Calculated properties

Crystal  Space group  System  Theory  Remark  Result  measured
Zr5O2N5  C2/m, No. 12  -  DFT-r2SCAN  -  elongation of the equilibrium crystal shape 1.01; particle flatness (Wulff model) 1.23; surface area fraction of the dominant form on the equilibrium crystal shape 23 %; average surface energy of the equilibrium crystal shape 1.578 J/m2; ΔE_f (5 nm particle) -2.116 eV/atom; particle sphericity from the Wulff construction 0.91  -
Bi2Mg4O9  P-3c1, No. 165  Co interstitial (Co(i))  DFT-r2SCAN  may include the filling of a band  Co–host binding energy for a single guest atom -0.26 eV  -
Sc2GeTe4  C2/m, No. 12  -  r²SCAN+rVV10  -  bulk modulus K 43 GPa  -
cubic CsMnF3  Pm-3m, No. 221  -  r²SCAN+U  -  largest site-resolved magnetic moment 4.31 μ_B; saturation magnetization 0.00 T; FM stabilisation energy against the most favourable competing order -22 meV per magnetic atom  ordered moment 4.77 μB (for Mn, 10 K, neutron powder diffraction)
Ho4Ni3Zn  Pmm2, No. 25  -  DFT-r2SCAN  -  bulk modulus K 80 GPa  -
MgZnB2O5  P-1, No. 2  ion: Mn2+, site: Mg  r²SCAN+U, scaled to measurement  -  r2SCAN+U-derived photon energy of Mn(II) emission 1.956 eV  -
PrSc11Al12N24  Pm  -  DFT-HSE06  4f levels left out  calculated E_g 3.94 eV  -
HfNi6Si4(11-26) surface  R-3m, No. 166  nonmagnetic calculation  DFT-PBEsol  -  E_surf 2.07 J/m2  -
Ti2Zn3Al3(112) surface  Pmmm, No. 47  -  RPBE  -  RPBE adsorption energy of O -1.99 eV  -
Y5Ge3  P6_3/mcm, No. 193  -  DFT-r2SCAN  -  shear modulus G 55 GPa; E 133 GPa  -
cubic Lu2O3  -  -  an estimate of Ce³⁺'s light (r²SCAN+U ΔSCF and a learned potential's force constants)  -  estimated Stokes shift of the Ce³⁺ emission 0.40 eV; estimated FWHM of each of the two Ce³⁺ emission bands at room temperature 276 meV  -
Cs2NaAlP2  Ibam  -  r²SCAN+rVV10  -  net magnetic moment μ 0.00 μ_B/atom  -
Ca2Zn5Si(041) surface  Cmcm, No. 63  -  DFT-r2SCAN  -  E_vac − E_F 3.29 eV  -
Zr3ZnGa3(312) surface  C2/m, No. 12  -  DFT-r2SCAN  -  E_vac − E_F 4.03 eV  -
Mn2SnCl6  P-31m, No. 162  -  r²SCAN+U+rVV10  -  net magnetic moment μ 0.00 μ_B/atom  -
Bi24RuAs7S48  P1  -  r²SCAN+rVV10  -  shear modulus G 14 GPa; E 35 GPa  -
Ba3CrO5  I4/mcm, No. 140  -  DFT-r2SCAN  -  bulk modulus K 78 GPa  -
defect chalcopyrite HgGa2Se4  I-4  -  optB86b-vdW  -  formation enthalpy -0.47 eV/atom  -
ThNi2Zn3  P6/mmm, No. 191  -  DFT-r2SCAN  -  bulk modulus K 127 GPa  -
Ti4AlGe7(001) surface  I-4m2, No. 119  -  DFT-r2SCAN  -  E_surf 1.24 J/m2  -
AgAu  R-3m, No. 166  -  DFT-r2SCAN  -  D_calc 14.56 g/cm3; energy above the lowest-energy combination of other phases 20 meV atom⁻¹; cohesive energy 3.20 eV/atom; DOS at E_F 0.26 per eV per atom  -
Ba2LaTaO6  C2/m, No. 12  -  DFT-HSE06  -  calculated E_g 5.11 eV  -
Fe2P-type Pt2Ge(11-21) surface  P-62m, No. 189  -  DFT-r2SCAN  on the first side of (11−21), next to Pt  E_FS(CH4 dissociation, adjacent fragments, r²SCAN) -0.07 eV  -
NaBa3In  Cmcm, No. 63  -  r²SCAN+rVV10  -  D_calc 3.98 g/cm3; energy above the lowest-energy combination of other phases 50 meV atom⁻¹; cohesive energy 2.33 eV/atom; DOS at E_F 0.72 per eV per atom  -